Calculated properties

According to PBEsol, monoclinic Ti<sub>2</sub>NbVO<sub>8</sub> [#8] ((001) in-plane biaxial strain of +2%, no out-of-plane cell relaxation) has a highest spin magnetic moment among all atomic sites of 1.403 μ_B, a strain energy per atom of 11.53 meV per atom and an average in-plane normal stress (+ tensile, − compressive) of 7.635 GPa.

At the PBE level, quaternary Heusler MnCoNiSn shows a magnetic moment per atom of 1.3 μ_B/atom. In the lab, it shows a saturation moment per atom of 1.2 μB (5 K, magnetisation isotherm to 50 kOe).

According to PBE, a sheet of CrGeTe3 (-2.4% biaxial strain in its plane) (remark: doubtful: the k-mesh, or the interpolation on it, may be too coarse) has a magnetic moment per atom of 0.6 μ_B/atom.

At the PET-OMAD-S (machine-learned potential) level, monoclinic HfTa<sub>2</sub>NbC<sub>4</sub> [#10] shows an average volume per atom of 11 Å³ per atom.

According to PBEsol, BaSrZr2O6 [P4/mmm] (+3% biaxial strain in the (001) plane) has a strain energy per atom of 26.77 meV per atom and an average in-plane normal stress (+ tensile, − compressive) of 9.589 GPa.

According to PET-MAD-S 1.6 (machine-learned potential), hexagonal K<sub>6</sub>ZnTe<sub>4</sub> [#186] has an E<sub>form</sub> of -1.2 eV atom⁻¹.

At the LDA level, cubic TaSi<sub>3</sub>Ge<sub>4</sub> [#215] shows a volumetric mass density of 5.234 g/cc, an average nearest-neighbor distance of 2.419 Å, a unit-cell edge length a of 5.608 Å and an average distance from the Ta site to its 4 nearest neighbors of 2.484 Å.

At the PBE level, orthorhombic Ag<sub>3</sub>Sb [#59] ((010) in-plane biaxial strain of +2%, no out-of-plane cell relaxation) shows an average nearest-neighbor distance of 3.004 Å, a shortest Sb nearest-neighbour distance of 3.017 Å and a maximum distance from Sb to its first-shell neighbors of 3.203 Å.

At the PBEsol level, rhombohedral AlInO<sub>3</sub> [#167] shows a conduction-band effective mass of 0.28 m_e.

At the CHGNet 0.3.0 (machine-learned potential) level, Ti4FeS8 [C2/m] (at 2.5 GPa) shows an average volume per atom of 16 Å³ per atom. In experiments on Ti4FeS8 (C2/m) at ambient pressure, the volume is 17.82 Å³/atom (diffraction).

According to r2SCAN, orthorhombic barium zinc fluoride [#36] has a lowest Γ-point phonon frequency excluding acoustic modes (imaginary reported as negative) of 53.17 cm-1, a ⟨ε<sub>∞</sub>⟩ of 2.408 and a direction-averaged n(0) of 1.552. Measurements on it find a refractive index of 1.498 (single crystal, least principal value, along b axis (A21am setting)).

At the PBE level, Sn3Si7C2 [P3m1] (at 6 GPa) shows an electronic density of states near the Fermi level (within about 0.4 eV) of 0.204 states/eV per atom.

According to PBEsol, orthorhombic NaCuVO<sub>4</sub> [#63] (remark: doubtful) has a magnetic moment per atom of 0.1 μ_B/atom.

At the EAM (force field) level, rhombohedral Al<sub>3</sub>Ti<sub>2</sub> [#166] (remark: without LO-TO splitting) shows a top zone-centre optical mode of 273 cm-1.

At the r2SCAN level, orthorhombic Cu<sub>12</sub>Sn<sub>3</sub>Sb [#25] shows a unit-cell edge length a of 5.454 Å, a unit cell dimension b of 8.519 Å, a lattice parameter c of 4.881 Å, a volumetric mass density of 9.082 g/cc and an average nearest-neighbor distance of 2.613 Å.

According to r2SCAN, γ-copper monobromide has an average volume per atom of 23 Å³ per atom. In experiments on CuBr (F-43m), the volume is 23.09 Å³/atom (diffraction).